Simulation summary

[BLYP] Nb2CO in P-6m2: average DOS within approximately ±0.2 eV of the Fermi level = 0.133 states/eV per atom
[PET-OMat-S (machine-learned potential)] Cu8O2SeS in #216, -2% biaxial strain in the (001) plane: strain-induced change in total energy = -0.779 meV atom⁻¹, average in-plane stress (tensile positive) = 0.174 GPa
[HSE06] BiSbSe2Te in R3m, +1.5% biaxial strain in the (0001) plane, other dimensions held: computed band gap Eg = 0.71 eV; vs expt.: unstrained BiSbSe2Te (tetradymite solid solution, R-3m): band gap 0.3 eV (77 K, scanning tunneling spectroscopy)
[PBE] ordered Hf0.25Ti0.5Zr0.25Si in #47: mean atomic volume = 16.3 A^3/atom
[MACE-MPA-0 (machine-learned potential)] Nb5MoN6 in #187: formation enthalpy = -0.96 eV atom⁻¹
[PET-MAD-S 1.6 (machine-learned potential)] Mg3Cu5 in #21, +2% uniaxial strain along [001], other dimensions held: strain-induced change in total energy = 2.655 meV atom⁻¹, uniaxial stress (tension positive) = 2.985 GPa
[r2SCAN] otavite (CdCO3) in #167: elastic modulus C33 = 107.1 GPa, elastic modulus C44 = 36.19 GPa, isotropic Poisson ratio (VRH) = 0.348, isotropic aggregate VP = 5.574 km/s, S-wave velocity of the polycrystalline material = 2.694 km/s, Debye temperature derived from elastic moduli = 399.4 K
[PBE+U] ordered SrHf0.5Ti0.5O3 in #123, +1% uniaxial strain along [100] (remark: doubtful): harmonic average of the effective mass of holes over crystal directions = 1.238 m_e